Simulation summary

Compound  Space group  System  experiment  Functional  Remark  Computed widest gap in the density of states around EF [eV]  Computed gap between the highest occupied and lowest unoccupied levels [eV]
Ga4P3As  P2221, no. 17  neutral gallium-site vacancy (VGa) (next to 2 As and 2 P), 32-atom cell  GaP0.75As0.25 (alloy, F-43m): band gap = 2.12 eV (300 K, indirect, single-crystal epitaxial film, optical measurement)  DFT-PBEsol  -  1.084  0.000
In2Al5As5Sb2  Cm, no. 8  substitutional tin on the indium site (SnIn) (site 2 of 2), 1 in 6  -  DFT-HSE06  -  0.749  0.000
BaGa2Se2Te2  Cccm, no. 66  neutral tellurium-site vacancy (VTe), 42-atom cell  -  GAM  -  1.121  1.121
Sr2CN2ClBr  Cm, no. 8  substitutional iodine on the chlorine site (ICl), 1 in 6  -  DFT-HSE06  -  5.187  5.187
ilmenite-type ZnSnO3  R-3, no. 148  substitutional scandium on the zinc site (ScZn), 1 in 8  undoped ZnSnO3 (R-3): band gap = 3.7 eV (powder, optical absorption)  r2SCAN+rVV10  -  2.211  0.000
WSSe  P-6m2, no. 187  -  WSSe (P3m1): optical gap = 1.84 eV (film, 1 layer, photoluminescence band centre)  HSE12  -  1.337  1.337
Ga2Al3N5  Imm2, no. 44  substitutional cadmium on the gallium site (CdGa), 1 in 10  Ga2Al3N5 (alloy, P63mc): band gap = 5.0 eV (film, 10 K, band-edge photoluminescence peak)  DFT-PBEsol  doubtful: the moment doesn't fit the electron count, so bands are partly filled on this k-mesh  2.579  0.000
Ba2YB2O6Cl  P21/m  -  -  DD-r2SCANH  -  7.461  7.461
CdSnO3  Pnma, no. 62  substitutional thallium on the cadmium site (TlCd), 1 in 8  undoped CdSnO3 (Pnma): optical gap = 3.0 eV (at an unstated temperature)  DFT-HSE06  -  1.983  0.000
KHTe  P1, no. 1  substitutional selenium on the tellurium site (SeTe) (3-fold site), 25% Se  -  TASK  -  0.931  0.931
cubic ZrV2O7  Pa-3, no. 205  -  optical gap = 2.05 eV (ceramic, 298 K, UV-vis absorption)  DFT-HSE06  -  4.008  4.008
InGa5P6  R3, no. 146  substitutional silicon on the indium site (SiIn), 1 in 4  -  DFT-HSE06  -  1.907  0.000